Calculated properties

r2SCAN+rVV10 run on ZnBe₃Te₄ [P4̄3m, No. 215] finished: formation energy per atom = -0.46 eV atom⁻¹
r2SCAN+rVV10 run on InSe [C2/c, No. 15], non-spin-polarized finished: formation energy per atom = -0.53 eV atom⁻¹ [lab value: InSe (R3m): formation enthalpy -118 kJ/mol (at 298 K)]
r2SCAN+rVV10 run on CoGaS₃ [R3m, No. 160] finished: formation energy per atom = -0.61 eV atom⁻¹
PBE0 run on MgSO₄ [Pnma, No. 62] finished: formation energy per atom = -2.04 eV atom⁻¹ [lab value: formation enthalpy -1290 kJ/mol (powder, 298.15 K, HCl solution calorimetry by Ko and Daut)]
r2SCAN run on WSi₂P₂ [P6₃/mmc, No. 194] finished: formation energy per atom = -0.15 eV atom⁻¹
r2SCAN run on W₄CoNiB₄ [Pmmm, No. 47] finished: formation energy per atom = -0.44 eV atom⁻¹
r2SCAN+rVV10 run on K₂Ba₉Sn₃O₄ [Cmmm, No. 65] finished: formation energy per atom = -1.62 eV atom⁻¹
r2SCAN+U run on GdAg₇Mn₇InF₄₈ [P1, No. 1] finished: formation energy per atom = -2.26 eV atom⁻¹
r2SCAN run on AlSi₂AsTe₆ [R3, No. 146] finished: formation energy per atom = -0.20 eV atom⁻¹
r2SCAN+U run on beta-MnTe₂O₅ finished: formation energy per atom = -1.43 eV atom⁻¹
HSE06 run on Mg₃ZnO₄ [P6₃/mmc, No. 194] finished: formation energy per atom = -2.43 eV atom⁻¹
r2SCAN run on half-Heusler HoPdSb finished: formation energy per atom = -1.26 eV atom⁻¹